DFT results

crystal & symmetry & system & functional & remark & result & measured \\
\hline
B1 calcium selenide & - & - & GGA-PBEsol & - & calculated band gap 1.9 eV & band gap 3.85 eV (NaCl type, single crystal, 2 K, indirect, X conduction band to Gamma valence band) \\
hexagonal TaWSe4 & P-6m2, #187 & iodine-for-selenium substitution (I_{Se}) (next to 3 W), 1 in every 16 substituted & GGA-PBEsol & doubtful: it includes the strain energy of another functional's geometry & substitution energy 1.1 eV & - \\
orthorhombic W2MoSi6(001) & C222, #21 & 13.2 Å slab & GGA-PBE & doubtful: it includes the strain energy of another functional's geometry & surface energy per unit area 2.0 J m⁻² & - \\
orthorhombic Zr2SnGeO8 & Immm, #71 & - & GGA-PBE & - & conduction-band effective mass 0.39 m0 & - \\
trigonal TaMoS2Se2 & P3m1, #156 & neutral selenium-on-molybdenum antisite defect (Se_{Mo}), 24 atoms/cell & PBE+D3(BJ) & - & density of electronic states g(E) within roughly 0.4 eV on either side of the Fermi level 0.497 states/eV per atom & - \\
monoclinic zirconium triselenide (ZrSe3) & P21/m, #11 & nanosheet, 1-layer & LDA & - & electron affinity 5.3 eV & - \\
9R-zinc sulphide(11-20) & R3m, #160 & 5.8 Å slab & RPBE+U & - & electron affinity 3.3 eV & ZnS (cubic, F-43m): electron affinity 3.9 eV (298 K) \\
rhombohedral CsCrS2 & R-3m, #166 & bromine-for-sulfur substitution (Br_{S}), 1 in every 14 substituted & PBE0 & - & calculated largest energy gap near the Fermi level 1.684 eV; calculated electronic gap between occupied and empty levels 0.915 eV; net μ_spin per cell 22 Bohr magnetons; largest local spin magnetic moment μ_spin 3.130 Bohr magnetons & - \\
monoclinic ordered PbS0.5Se0.5 & Cm, #8 & - & r²SCAN & doubtful & hole eff. mass (directional harmonic avg.) 0.389 m0 & - \\
tetragonal Zn2BVAs4(100) & I-4, #82 & 13.4 Å slab & PET-OMAD-S (machine-learned potential) & - & surface energy per unit area 1.0 J m⁻² & - \\
tetragonal InAl2As3(100) & I-4m2, #119 & 4.1 Å slab & PBE0@PBE & - & VBM depth below vacuum 6.1 eV & - \\
Zn2GaAl3O8 & R-3m & neutral Zn vacancy, 28-atom cell & r2SCAN+D3(BJ) & - & calculated largest energy gap near the Fermi level 3.565 eV; calculated electronic gap between occupied and empty levels 0.000 eV & - \\
Cu3Sn & - & (0001) film, about 9 Å thick, with Rh for the outermost Sn & PW91 & doubtful & density of electronic states g(E) within roughly 0.2 eV on either side of the Fermi level 0.347 states/eV per atom & - \\
HgInGaTe4 & I-4 & - & GGA-PBEsol & - & atomic volume 33 Å³/atom & - \\
orthorhombic ordered Sc0.8In0.2N & Immm, #71 & - & GGA-PBE & doubtful & average electronic part of the relative permittivity 10.26 & - \\
LuYO2F2 & R3m & - & HSE06@PBE & - & calculated largest energy gap near the Fermi level 7.201 eV; calculated electronic gap between occupied and empty levels 7.201 eV & - \\
orthorhombic LaCd4 & Fmmm, #69 & - & r2SCAN+D3(BJ) & - & density of electronic states g(E) within roughly 0.4 eV on either side of the Fermi level 0.632 states/eV per atom & - \\
trigonal Mo2S2SeTe & P3m1, #156 & nitrogen-for-selenium substitution (N_{Se}) (site 1 of 2), 1 in every 6 substituted & r2SCAN+rVV10 & doubtful & c-axis length 26.05 Å & - \\
tetragonal Al2NP & P-4m2, #115 & - & PBE0@PBE & - & calculated band gap 2.7 eV & - \\
trigonal HfZr2CN2(10-10) & P-3m1, #164 & 11.2 Å slab & GGA-PBE & - & density of electronic states g(E) within roughly 0.2 eV on either side of the Fermi level 0.304 states/eV per atom & - \\
fcc nickel(111) & - & 17.8 Å slab & LDA & - & work function 5.5 eV & work function 5.3 eV ((111) face) \\
rhombohedral ordered RuGe0.25Si0.75 & R3, #146 & neutral missing ruthenium atom (v_{Ru}) (next to 1 Ge, 6 Ru and 6 Si), 32 atoms/cell & PBE0 & - & calculated largest energy gap near the Fermi level 0.622 eV; calculated electronic gap between occupied and empty levels 0.000 eV & - \\
gallium-I & - & - & MACE-MPA-0 (machine-learned potential) & - & atomic volume 20 Å³/atom & volume 19.47 Å³/atom (diffraction) \\
cubic CrFeCoZn & F-43m, #216 & - & GGA-PBEsol & - & net magnetic moment μ 1.7 μB per atom & - \\
trigonal WMo3S6Se2 & P3m1, #156 & neutral sulfur-on-selenium antisite defect (S_{Se}) (next to 3 Mo), 36 atoms/cell & PBE0@PBE & - & calculated largest energy gap near the Fermi level 1.729 eV; calculated electronic gap between occupied and empty levels 1.729 eV & - \\
orthorhombic NaAlTe2 & Amm2, #38 & bismuth-for-tellurium substitution (Bi_{Te}) (4-fold site), 1 in every 18 substituted & SevenNet-l3i5 (machine-learned potential) & doubtful: it includes the strain energy of another functional's geometry & substitution energy 1.0 eV & - \\
AlVC2 & R3m & (11-20) surface, 9.8 Å film & r²SCAN & - & VBM depth below vacuum 4.7 eV & - \\
γ-TaNO & - & - & GGA-PBE & doubtful: it includes the strain energy of another functional's geometry & formation energy -1.9 eV atom⁻¹ & - \\
tetragonal Co2NiCu(100) & I4/mmm, #139 & 3.4 Å slab & GGA-PBE & - & calculated band gap 0.0 eV & - \\
tetragonal Cs2TiBrI5 & I4mm, #107 & - & HSE06+D3(BJ)-ATM & - & calculated band gap 1.6 eV & - \\
omega-phase zirconium & - & neutral interstitial carbon atom (C_{i}), 36 atoms/cell & r²SCAN & - & density of electronic states g(E) within roughly 0.4 eV on either side of the Fermi level 0.876 states/eV per atom & - \\
tetragonal CrAu4(110) & I4/m, #87 & 9.2 Å slab & GGA-PBE & - & net magnetic moment μ 0.8 μB per atom & - \\